{"compound": "Ca3La2N3 (calcium lanthanum nitride)", "space_group": "I4/mmm, No. 139", "method": "HSE", "computed VBM–CBM gap [eV]": 0.00}
{"compound": "Mn3Al2Si4 (manganese aluminum silicide)", "space_group": "C222, No. 21", "method": "r²SCAN", "density [g/cm^3]": 5.15, "cohesive energy per atom [eV/atom]": 4.15}
{"compound": "Cs2K4TlP3", "space_group": "P1", "method": "r²SCAN+rVV10", "density [g/cm^3]": 3.41, "formation energy ΔE_cp relative to the most competing phases [meV/atom]": 44, "cohesive energy per atom [eV/atom]": 2.21}
{"compound": "ReF3 (rhenium fluoride)", "space_group": "Pm-3m, No. 221", "method": "r²SCAN+rVV10", "maximum local magnetic moment [Bohr magnetons]": 1.03, "volume magnetization μ_0M [T]": 0.36, "magnitude of the spin polarization at the Fermi level [%]": 100, "energy of the lowest non-ferromagnetic order relative to the ferromagnetic state [meV per magnetic atom]": 27}
{"compound": "cobalt oxide hydroxide", "space_group": "Pnma, No. 62", "system": "no spin", "method": "r²SCAN+U", "V/N [A^3/atom]": 7.1, "measured": "CoO(OH) (P63/mmc): volume 7.77 Å³/atom (diffraction)"}
{"compound": "Be2(CO3)F2", "space_group": "Cmm2, No. 35", "method": "HSE", "computed direct gap E_g^dir [eV]": 8.51}
{"compound": "Os2SbAsTe2", "space_group": "P-1, No. 2", "system": "start: r²SCAN", "method": "G0W0@r²SCAN", "lowest direct r2SCAN+G0W0 bandgap [eV]": 1.45, "energy difference between the lowest direct and fundamental quasiparticle gaps (G₀W₀, r²SCAN starting point) [eV]": 0.18}
{"compound": "Co2PtS3", "space_group": "P42/mmc", "method": "r²SCAN+rVV10", "density [g/cm^3]": 6.36, "formation energy ΔE_cp relative to the most competing phases [meV/atom]": 31, "cohesive energy per atom [eV/atom]": 4.70}
{"compound": "NaTbO2 (sodium terbium oxide)", "space_group": "I41/amd, No. 141", "method": "r²SCAN", "remark": "4f moments left out", "net spin moment [μB/atom]": 0.00}
{"compound": "RhSb (rhodium antimonide)", "space_group": "P63/mmc, No. 194", "method": "the RPA on formation and cohesion (on PBEsol's orbitals)", "RPA formation energy [eV/atom]": -0.51, "cohesive energy E_coh from ACFDT-RPA [eV/atom]": 4.57}
{"compound": "Cs2K2V3F10", "space_group": "C2/m", "method": "r²SCAN+U", "ΔE_f [eV/atom]": -3.01}
{"compound": "silver bismuth selenide", "space_group": "P-3m1, No. 164", "system": "start: r²SCAN", "method": "G0W0@r²SCAN", "lowest direct r2SCAN+G0W0 bandgap [eV]": 1.31, "energy difference between the lowest direct and fundamental quasiparticle gaps (G₀W₀, r²SCAN starting point) [eV]": 0.54}
{"compound": "BaNi6N2 (barium nickel nitride)", "space_group": "Fd-3m, No. 227", "method": "the learned potential PET-OMATPES, at its own relaxed structure and not DFT's", "equilibrium volume predicted by a machine-learned interatomic potential [A^3/atom]": 13.65, "MLFF-predicted E_form after MLFF relaxation [eV/atom]": -0.105, "MLIP energy above competing phases (MLIP-relaxed structures) [meV/atom]": 124}
{"compound": "barium azide", "space_group": "Fddd, No. 70", "method": "r²SCAN", "density [g/cm^3]": 3.05, "formation energy ΔE_cp relative to the most competing phases [meV/atom]": 65, "cohesive energy per atom [eV/atom]": 4.63, "measured": "Ba(N3)2 (P21/m): density 3.22 g/cm³"}
{"compound": "rhombohedral lanthanum oxyfluoride", "method": "r²SCAN+rVV10", "density [g/cm^3]": 6.10, "formation energy ΔE_cp relative to the most competing phases [meV/atom]": -54, "cohesive energy per atom [eV/atom]": 6.86, "measured": "LaOF (phase not stated): density 6.02 g/cm³"}
{"compound": "BaSrSi2O6", "space_group": "P21, No. 4", "method": "r²SCAN", "V/N [A^3/atom]": 15.1}